* Hf₃SSe₅ [P31m]: HSE06+D3 mean atomic volume 25 Å^3/atom
* InAu2Sb [Pm]: r²SCAN+SOC mean atomic volume 22 Å^3/atom
* Sn₃CuBa [I4mm], (100) biaxial strain, ε = -1%: DFT-PBEsol mean atomic volume 26 Å^3/atom
* NiLa₂N₂ [I4/mmm]: DFT (r2SCAN) mean atomic volume 17 Å^3/atom
* Pt2CuAl3 [P4/mmm]: DFT (LDA) mean atomic volume 14 Å^3/atom
* Ga₂Pd₂LaBa [P-3m1]: r²SCAN+SOC mean atomic volume 25 Å^3/atom
* Al₂Ta [P4/mmm]: DFT-PBEsol mean atomic volume 21 Å^3/atom
* Sr2SBr2 [C2/m]: HSE06+D3 mean atomic volume 33 Å^3/atom
* Mo₂MgO₄ [Fd-3m], under an applied pressure of 3 GPa: r²SCAN+SOC mean atomic volume 11 Å^3/atom
* Sc2CoAg [P4/mmm], at 1.5 GPa: DFT (r2SCAN) mean atomic volume 18 Å^3/atom
* SnMnCu₂TeSe₃ [Cm]: SevenNet-0 (machine-learned potential) mean atomic volume 26 Å^3/atom
* post-perovskite MgGeO₃ [Cmcm]: rigid-ion Morse (force field) mean atomic volume 9 Å^3/atom [lab value: MgGeO3 (C2/c): volume = 10.88 Å³/atom (293 K, diffraction)]